Simulation summary

ordered In₀.₅Ga₀.₅S (space group Pmn2₁, orthorhombic), uniaxial strain ∥ [010]: -0.8% / r²SCAN0 / calculated band gap 3.73 eV
ordered Na₀.₅Li₁.₅BeS₂ (space group Cm, monoclinic), under 2 GPa pressure / hybrid DFT (HSE06) / calculated band gap 5.11 eV
Au2 Ga1 Zr1 (space group I4/mmm, tetragonal) / DFT-PBEsol / density of states within about 0.2 eV of the Fermi level 0.442 states/eV per atom / mean Fermi velocity 6.008 10⁵ m/s / shear modulus (Hill average) 25.26 GPa / Young's modulus (Hill average) 71.57 GPa / elastic constant C11 167.7 GPa / elastic constant C12 121.5 GPa
C3 Ge2 Pb5 (space group I-4m2, tetragonal) / DFT-PBEsol / bulk modulus 63 GPa
Ba1 S1 Se2 (space group P-42₁m, tetragonal) / PET-OMat-S (machine-learned potential) / shear modulus (Hill average) 13.96 GPa / Young's modulus (Hill average) 36.22 GPa / elastic constant C11 42.91 GPa / elastic constant C12 32.06 GPa / elastic constant C13 17.42 GPa / elastic constant C33 49.53 GPa
Fe1 Nb1 Ti2 V2 (space group C2/m, monoclinic), -4.5% (100) biaxial strain / optB86b-vdW / density of states within about 0.2 eV of the Fermi level 0.919 states/eV per atom
ordered W₀.₅Mo₀.₅GeSi (space group Cm, monoclinic) / SCAN / density of states within about 0.2 eV of the Fermi level 0.103 states/eV per atom
Cl1 I2 Rb3 (space group P-3m1, trigonal) / DFT-PBEsol / electron effective mass 0.35 electron masses
Co4NbV3 (space group I4/mmm) / DFT-PBEsol / calculated band gap 0.00 eV
ordered Sr₀.₅Ca₁.₅SnO₄ (space group Pm, monoclinic) / hybrid DFT (HSE06) (remark: without LO-TO splitting) / highest zone-center phonon 628 cm⁻¹
ordered In₀.₂₅Ga₀.₇₅P₀.₂₅As₀.₇₅ (space group R3m, rhombohedral) / DFT (r2SCAN) / lattice constant a 4.043 Å / lattice constant c 39.83 Å / density 5.121 g/cm³ / mean distance to the nearest neighbour 2.460 Å / shortest distance from As to its first shell of neighbours 2.438 Å / longest distance from As to its first shell of neighbours 2.559 Å
Be1 Hg1 S2 (space group Pmc2₁, orthorhombic) / SCAN+rVV10 / calculated smallest direct gap 1.451 eV
Lu2 S2 Te1 (space group Immm, orthorhombic) / PET-OMat-S (machine-learned potential) / lowest optical phonon at the zone centre (negative if imaginary) 34.62 cm⁻¹
InAl2As3 (space group Imm2) / hybrid DFT (HSE06) / calculated smallest direct gap 1.919 eV
Zr2CS (space group R3m) / PET-OMat-S (machine-learned potential) / elastic constant C44 134.5 GPa / Poisson's ratio (Hill average) 0.218 / longitudinal speed of sound in a polycrystal 7.183 km/s / transverse speed of sound in a polycrystal 4.311 km/s / elastic Debye temperature 569.7 K
CdI2-type TiTe₂ / rVV10 / volume 28.0 Å³ per atom; vs experiment: volume = 26.76 Å³/atom (diffraction)
ordered AlP₀.₂₅As₀.₂₅Sb₀.₅ (space group Pmm2, orthorhombic) / SevenNet-l3i5 (machine-learned potential) / volume 26.0 Å³ per atom
D022 VAl₃, +1% (110) biaxial strain / DFT (LDA) / lowest optical phonon at the zone centre (negative if imaginary) 216.6 cm⁻¹
ordered In₀.₅Ga₀.₅S₀.₂₅Se₀.₇₅ (space group Pm, monoclinic), -1% (001) biaxial strain / HSE06+D3(BJ) / calculated smallest direct gap 1.608 eV / energy relative to the unstrained cell 1.692 meV/atom / mean in-plane stress, positive in tension -1.103 GPa
Mo3Rh (space group P63/mmc) / AM05 / density of states within about 0.2 eV of the Fermi level 1.180 states/eV per atom
Ag2 Br2 Hg1 I2 (space group P1, triclinic), +0.75% (010) biaxial strain / mTASK / calculated smallest direct gap 2.302 eV
SrIn2Se4 (space group I422) / DFT (r2SCAN) / hole mass (harmonic mean over directions) 0.751 m_e
As1 Bi1 Ga2 (space group R3m, rhombohedral), cell parameters taken from Ga₂AsSb / PBEsol+D3(BJ) / density of states within about 0.2 eV of the Fermi level 0.097 states/eV per atom
Ga3 N1 P1 Sb1 (space group P3m1, trigonal) / DFT (r2SCAN) / lattice constant a 3.785 Å / lattice constant c 9.555 Å / density 5.265 g/cm³ / mean distance to the nearest neighbour 2.214 Å / shortest distance from Ga to its first shell of neighbours 1.948 Å / longest distance from Ga to its first shell of neighbours 2.533 Å
Gd1 O2 Sc1 (space group R-3m, rhombohedral) / MACE-MPA-0 (machine-learned potential) / formation energy -2.95 eV per atom
Al1 In1 Te3 (space group R3c, rhombohedral) / PET-OMAD-S (machine-learned potential) / formation energy -0.26 eV per atom
Cu1 Ir1 Sr1 Zn1 (space group R3m, rhombohedral), uniaxial strain ∥ [1-100]: -0.5% / DFT-PBEsol / lowest optical phonon at the zone centre (negative if imaginary) 63.96 cm⁻¹
Ag3Cu (space group I4/mmm) / DFT (r2SCAN) (remark: without LO-TO splitting) / highest zone-center phonon 181 cm⁻¹
ordered In₀.₂₅Al₀.₇₅As₀.₇₅Sb₀.₂₅ (space group P3m1, trigonal) / DFT (LDA) / volume 25.4 Å³ per atom
Cd1 In1 Ti10 (space group C2/m, monoclinic) / r²SCAN+rVV10 / volume 17.6 Å³ per atom
ordered In₀.₂₅Ga₀.₂₅Al₀.₅Sb (space group P-42m, tetragonal) / DFT-PBEsol / electron effective mass 0.12 electron masses
Cu3 S2 Se1 Ta1 Te1 (space group Cm, monoclinic) / DFT-PBEsol / static dielectric constant 7.9